DFT results

MgBeSe2 in Cm, neutral Mg vacancy (site 2 of 2), 48-atom cell by r2SCAN => calculated largest eigenvalue gap in the neighborhood of the Fermi level 2.746 eV, calculated E_gap (HOMO-LUMO) 0.119 eV
trigonal Ga₂AlN₃ in P31m, Si_Ga center (site 1 of 2), 1 out of 12 by HSE06 => calculated largest eigenvalue gap in the neighborhood of the Fermi level 3.765 eV, calculated E_gap (HOMO-LUMO) 0.000 eV [measured: Ga2AlN3 (alloy, P63mc): band gap 4.09 eV (film, photoluminescence peak)]
HfSn₄S₉Se, v_S⁰ center (site 9 of 9) in a sheet, 30-atom host supercell by HSE06 => calculated largest eigenvalue gap in the neighborhood of the Fermi level 0.979 eV, calculated E_gap (HOMO-LUMO) 0.979 eV
Cd2Zn4S5Se in Cm, neutral Zn vacancy (site 4 of 4), 36-atom cell by HSE06 (remark: doubtful: the run may have ended in a false, metastable or unconverged electronic or spin state) => calculated largest eigenvalue gap in the neighborhood of the Fermi level 1.874 eV, calculated E_gap (HOMO-LUMO) 0.000 eV
orthorhombic NaBa₂Ni₃O₆ in Fmmm, Naᵢ⁰ center, 24-atom host supercell by HSE06 => calculated largest eigenvalue gap in the neighborhood of the Fermi level 1.711 eV, calculated E_gap (HOMO-LUMO) 1.216 eV, total spin magnetic moment of the cell 1 Bohr magnetons, maximum atom-resolved spin moment 0.509 Bohr magnetons
rhombohedral LiFeTi₂O₆ in R3 by HSE06 (remark: not the ground state) => calculated largest eigenvalue gap in the neighborhood of the Fermi level 3.671 eV, calculated E_gap (HOMO-LUMO) 3.671 eV, maximum atom-resolved spin moment 4.155 Bohr magnetons
orthorhombic Na₂PtS₂ in Cmc2₁, Te_S center (7-fold site), 1 out of 12 by HSE06 => calculated largest eigenvalue gap in the neighborhood of the Fermi level 2.136 eV, calculated E_gap (HOMO-LUMO) 2.136 eV
rhombohedral KSrBr₃ in R-3 by rVV10 => calculated largest eigenvalue gap in the neighborhood of the Fermi level 4.140 eV, calculated E_gap (HOMO-LUMO) 4.140 eV
orthorhombic HgZn₂S₃ in Pmm2 by r2SCAN => calculated largest eigenvalue gap in the neighborhood of the Fermi level 1.300 eV, calculated E_gap (HOMO-LUMO) 1.300 eV
cubic K₃OI in Pm-3m, Br_I center, 1 out of 7 by HLE16 => calculated largest eigenvalue gap in the neighborhood of the Fermi level 2.862 eV, calculated E_gap (HOMO-LUMO) 2.862 eV
Li2MoOF5 in Cm, neutral Cu interstitial, 27-atom cell by PBEsol (remark: doubtful: the moment doesn't fit the electron count, so bands are partly filled on this k-mesh) => calculated largest eigenvalue gap in the neighborhood of the Fermi level 0.666 eV, calculated E_gap (HOMO-LUMO) 0.000 eV
monoclinic Ag₂In₂S₃Te in C2, As_S center (site 2 of 2), 1 out of 12 by HSE06 => calculated largest eigenvalue gap in the neighborhood of the Fermi level 0.830 eV, calculated E_gap (HOMO-LUMO) 0.830 eV, total spin magnetic moment of the cell 1 Bohr magnetons, maximum atom-resolved spin moment 0.362 Bohr magnetons